Calculated properties

Compound	Space group	Case	Method	Remark	Result	measured
Ga1 Se3 Y1	#156	neutral vacancy on the Y sublattice (V_{Y}), pure-element reservoirs, 35-atom supercell	PBE+D3(BJ)	-	formation energy 7.65 eV	-
ordered SnS₁.₅Te₀.₂₅Se₀.₂₅	#8	-	PET-OMAD-S (machine-learned potential)	-	atomic volume 24.4 Å³/atom	-
Hf3NiSi4	Pm	-	r2SCAN	doubtful	angle between the a and c axes of the conventional cell 100.0 degrees	-
Cu1 Ni1	#187	Co dopant on a Cu site (Co_{Cu}), 12.5% Co substitution	LDA	-	average DOS within approximately ±0.4 eV of the Fermi level 1.153 states/eV per atom; spin polarisation near the Fermi level -37.69 %; cell spin magnetic moment 3.975 Bohr magnetons; highest spin magnetic moment among all atomic sites 1.589 Bohr magnetons	-
(100) tetragonal ZrO₂ surface	-	slab thickness = 8.9 Å	rigid-ion Morse (force field)	doubtful	specific surface energy 2.47 J m-2	ZrO2 (tetragonal, P42/nmc): mean surface energy 0.9 J/m² (nanostructure, surface enthalpy, nanocrystalline samples, area from XRD crystallite size, oxide melt solution calorimetry)
(101) Bi2 O2 Se1 surface	#139	slab thickness = 3.7 Å	PBE	-	valence band maximum below the vacuum level 5.14 eV	Bi2 O2 Se1 (I4/mmm): ionisation energy 5.1 eV (n-type, valence band level)
Gd1 Pd1 Ru1 Si2	#119	neutral Pd-on-Si antisite defect (Pd_{Si}), 25-atom supercell	PBE	-	average DOS within approximately ±0.4 eV of the Fermi level 0.557 states/eV per atom; spin polarisation near the Fermi level -11.22 %; cell spin magnetic moment 35.21 Bohr magnetons; highest spin magnetic moment among all atomic sites 6.969 Bohr magnetons	-
Fe6 Ni1 Pt1	#225	Cu dopant on a Ni site (Cu_{Ni}), 1 of 4 replaced	PBE	-	lattice parameter along the a axis 7.350 Å; mean distance between the dopant and its 12 nearest neighbours 2.610 Å; atomic volume change ΔΩ/Ω0 0.193 %	-
(0001) Ge1 Si1 Ta1 surface	#153	slab thickness = 8.9 Å	PET-OMat-S (machine-learned potential)	-	specific surface energy 1.68 J m-2	-
(100) As2 Ga2 In1 P1 surface	#44	slab thickness = 4.0 Å	HSE06@PBE	-	calculated VBM–CBM gap 2.15 eV	-
bcc W	-	-	rSCAN	-	average DOS within approximately ±0.4 eV of the Fermi level 0.423 states/eV per atom	-
ordered Sn₀.₇₅Si₀.₂₅	#115	-	HSE03	-	calculated VBM–CBM gap 0.00 eV	-
sphalerite-type CdTe	-	Hg dopant on a Cd site (Hg_{Cd}), 1 of 16 replaced	PET-OMat-S (machine-learned potential)	-	energy of substitution 0.63 eV	-
(112̄0) C1 Ge5 surface	#156	slab thickness = 3.8 Å	r2SCAN	-	electron affinity χ 4.31 eV	-
(100) ordered Hg₀.₂Mg₀.₈Te surface	#82	slab thickness = 5.1 Å	RPBE	-	valence band maximum below the vacuum level 5.49 eV	-
(112̄0) Cd2 Te3 Zn1 surface	#156	slab thickness = 9.2 Å	HSE06@PBE	-	electron affinity χ 3.64 eV	-
Sb8Te3S9	-	sheet	PBE+D3	doubtful: it includes the strain energy of another functional's geometry	ΔE_mix vs. isostructural 2D Sb₂Te₃ and 2D Sb₂S₃ 38.89 meV atom⁻¹	-
(101̄1) Al1 Cu1 surface	#166	slab thickness = 4.8 Å	PBE	doubtful	average DOS within approximately ±0.2 eV of the Fermi level 0.483 states/eV per atom	-
CuSnO2	-	sheet	optB88-vdW+U	doubtful	average DOS within approximately ±0.4 eV of the Fermi level 0.363 states/eV per atom	-
(112̄0) Br1 K1 O3 surface	#160	slab thickness = 17.8 Å	LDA	-	valence band maximum below the vacuum level 6.69 eV	-
Hf	#63	-	PET-OMat-S (machine-learned potential)	-	atomic volume 22.4 Å³/atom	Hf (P63/mmc): volume 22.38 Å³/atom (diffraction)
(112̄0) ordered Na₀.₅Li₀.₅AlS₂ surface	#156	slab thickness = 7.7 Å	PBE	-	valence band maximum below the vacuum level 5.83 eV	-
(100) Ge2 Ni1 Pd1 surface	#31	slab thickness = 3.6 Å	PW91	doubtful: it includes the strain energy of another functional's geometry	specific surface energy 1.08 J m-2	-
CsHgSbSe2S	Cmc21	-	LDA	-	electron effective mass 0.21 m_0	-
Co1 Ni2 S4	#70	Bi dopant on a Co site (Bi_{Co}), 1 of 4 replaced	r2SCAN	-	average DOS within approximately ±0.4 eV of the Fermi level 0.570 states/eV per atom	-
(010) cotunnite-type CaH₂ surface	-	slab thickness = 5.3 Å	SCAN	doubtful: it includes the strain energy of another functional's geometry	specific surface energy 0.76 J m-2	-
Ge4 H1	-	2D sheet, Br substituted for the outermost H atoms	HSE06	-	valence band maximum below the vacuum level 5.83 eV	-
Ge1 O12 Si4 Sn1	#5	-	rigid-ion Morse (force field)	-	atomic volume 14.3 Å³/atom	-
S3 Se1 Sn1 Ti1	#156	-	HSE06	-	calculated largest gap near EF 0.561 eV; calculated energy gap between occupied and unoccupied states 0.561 eV	-
K2Ga3	I4/mmm	neutral K vacancy (16-fold site), 30-atom cell, K-rich	LDA	-	formation energy 0.78 eV	-
thortveitite-type Mg2As2O7	C2/m	(110) surface, 15.5 Å film	r2SCAN	doubtful: it includes the strain energy of another functional's geometry	specific surface energy 0.66 J m-2	-
ordered NiGe₀.₅Si₀.₅	-	slab model of the (100) surface, ≈9 Å thick, Ge → Pd substitution at the outermost Ge sites	PBE	-	average DOS within approximately ±0.2 eV of the Fermi level 0.492 states/eV per atom	-